formula, space group, case, functional, result, observed
Ta3Sn, P4/mmm, -, r²SCAN, "average DOS within approximately ±0.2 eV of the Fermi level 0.786 states/eV per atom; average Fermi velocity 3.331 10⁵ m/s; isotropically averaged Drude plasma energy 4.078 eV; unscreened plasma energy in the basal plane 3.775 eV; ħω_p,c 4.624 eV; orientation-averaged ρλ product 11.69 10⁻¹⁶ Ω m²", -
orthorhombic Rh₅Nb, Cmmm, "(001) biaxial strain, ε = -1.2%", LDA (VWN), average DOS within approximately ±0.2 eV of the Fermi level 0.819 states/eV per atom, -
WRu2Cu, Fm-3m, -, HSE, average DOS within approximately ±0.2 eV of the Fermi level 0.709 states/eV per atom; average Fermi velocity 4.144 10⁵ m/s, -
monoclinic ZnAgAu₂, Pm, -, LDA, average DOS within approximately ±0.2 eV of the Fermi level 0.289 states/eV per atom, -
tetragonal SnBeGe₂P₄, I-4, -, LDA, average DOS within approximately ±0.2 eV of the Fermi level 0.501 states/eV per atom, -
TaCu3, Fm-3m, -, r²SCAN, average DOS within approximately ±0.2 eV of the Fermi level 0.344 states/eV per atom; average Fermi velocity 4.806 10⁵ m/s, -
FeB, Cmcm, +6.75% shear strain between [100] and [001], r2SCAN+rVV10, average DOS within approximately ±0.2 eV of the Fermi level 0.475 states/eV per atom; average Fermi velocity 3.852 10⁵ m/s; spin polarisation in the vicinity of the Fermi level -47.31 %; largest local spin magnetic moment μ_spin 2.013 Bohr magnetons; strain energy 24.67 meV atom⁻¹; τ 14.61 GPa, "unstrained FeB (Pnma): ordered moment = 1.1 μB (for Fe, 4 K, magnetisation)"
LaNiAl, P-62m, -, WC, average DOS within approximately ±0.2 eV of the Fermi level 0.747 states/eV per atom, -
YNi3Au2, P6/mmm, on the lattice of YNi3Cu2, r²SCAN, average DOS within approximately ±0.2 eV of the Fermi level 0.725 states/eV per atom; spin polarisation in the vicinity of the Fermi level -41.32 %; largest local spin magnetic moment μ_spin 0.185 Bohr magnetons, -
monoclinic ordered Sn₀.₂₅Si₀.₇₅, P2/m, same cell size and shape as GeSi₃, r2SCAN+rVV10, average DOS within approximately ±0.2 eV of the Fermi level 0.051 states/eV per atom, -
trigonal NbTaCN, P-3m1, same cell size and shape as TaMoCN, HSE, average DOS within approximately ±0.2 eV of the Fermi level 0.379 states/eV per atom, -
TaGeSi, C2/c, -, r2SCAN+SOC, average DOS within approximately ±0.2 eV of the Fermi level 0.259 states/eV per atom, -
trigonal MoZrSe₃Te, P3m1, "(0001) biaxial strain, ε = -1%", OFR2, average DOS within approximately ±0.2 eV of the Fermi level 0.406 states/eV per atom, -
rhombohedral In₂Ti₃, R-3m, -, GGA-PBEsol, average DOS within approximately ±0.2 eV of the Fermi level 0.978 states/eV per atom; spin polarisation in the vicinity of the Fermi level -28.16 %; isotropic shear modulus μ (Hill approximation) 38.02 GPa; isotropic Young's modulus in the Voigt–Reuss–Hill (VRH) scheme 102.2 GPa; elastic constant C11 194.1 GPa; elastic constant C12 92.36 GPa, -
TaIn3, I4/mmm, -, r2SCAN+SOC, average DOS within approximately ±0.2 eV of the Fermi level 0.222 states/eV per atom, -
tetragonal Zr₂Si₃C₅, I-4m2, same cell size and shape as Ti₂Si₃C₅, rev-vdW-DF2, average DOS within approximately ±0.2 eV of the Fermi level 0.114 states/eV per atom, -